Crystal; Space group; System; Theory; Result; measured
Th6Si2PTe3; C2/m, No. 12; -; r²SCAN+rVV10; resistivity times mean free path along worst axis 56.1 ×10⁻¹⁶ Ω m²; -
BaSr3Au3; Cmcm, No. 63; -; r2SCAN; "plasma frequency 2.23 eV; rms Fermi velocity 3.09 ×10⁵ m/s; resistivity times mean free path 33.2 ×10⁻¹⁶ Ω m²; lowest plasma frequency 1.87 eV; highest plasma frequency 2.74 eV; resistivity times mean free path along best axis 21.8 ×10⁻¹⁶ Ω m²"; -
Ba3Sc2O5Br2; I4/mmm, No. 139; -; r²SCAN+rVV10; "energy above hull 0.0 meV/atom; cohesive energy 6.01 eV/atom; density 5.43 g/cm³"; -
Zn4InAs3; R-3m, No. 166; -; r2SCAN; "unscreened plasma energy of free electrons 2.40 eV; least unscreened plasma energy over polarisations 2.06 eV; lowest plasmon 0.62 eV; interband onset 0.77 eV; width of clear window above plasmon 0.15 eV; sunlight absorbed by an opaque piece 57 %"; -
NiAl2S4; R-3m, No. 166; -; r²SCAN+rVV10; net moment 0.00 μB per atom; -
YCu7O12; Im-3; -; r2SCAN; volume 9.4 Å³ per atom; -
Mg4AgSn; C2/c, No. 15; Mössbauer signal from 119Sn nuclei; r2SCAN; "isomer shift against CaSnO3 or SnO2 (Sn) 2.20 mm/s; quadrupole splitting (Sn) 0.78 mm/s; field gradient Vzz (Sn) -9.25 ×10²¹ V/m²; field gradient's asymmetry (Sn) 0.26"; -
Cr2MoO6; P42/mnm; -; r²SCAN+U; "electron density of states mass 1.3 m_e; effective density of conduction states at 300 K 3.7e+19 per cm³; distance to the next conduction band of its spin 0.32 eV; hole mass 5.3 m_e; hole density of states mass 13 m_e; effective density of valence states at 300 K 1.1e+21 per cm³"; -
La2Co2Al2C; C2/m, No. 12; -; r2SCAN; "electrons per atom (filled shells, La 5d) 2.2; band centre from the Fermi level (filled shells, La 5d) -2.37 eV; electrons per atom (filled shells, La 4f) 0.2; band centre from the Fermi level (filled shells, La 4f) -1.90 eV; electrons per atom (filled shells, Co 3d) 7.8; band centre from the Fermi level (filled shells, Co 3d) -2.23 eV"; -
TlPaTeO6; P-31c; -; r²SCAN shifted to the HSE06 gap; "onset of direct absorption at 1 per μm 3.50 eV; theoretical onset above band gap 0.10 eV; onset of direct absorption at 10 per μm 4.47 eV; direct absorption at 589 nm 0.00 per μm; efficiency of an ideal solar cell 0.5 μm thick by direct absorption 1.3 %"; -
Ca2HfTiN4; P2/m, No. 10; -; r2SCAN; "energy above hull 37 meV/atom; cohesive energy 5.99 eV/atom; density 6.13 g/cm³; formation energy with spin-orbit coupling -1.692 eV/atom"; -
LaCuSi; I4_1md, No. 109; -; r2SCAN; volume 21.4 Å³ per atom; LaCuSi (P63/mmc): volume 21.41 Å³/atom (diffraction)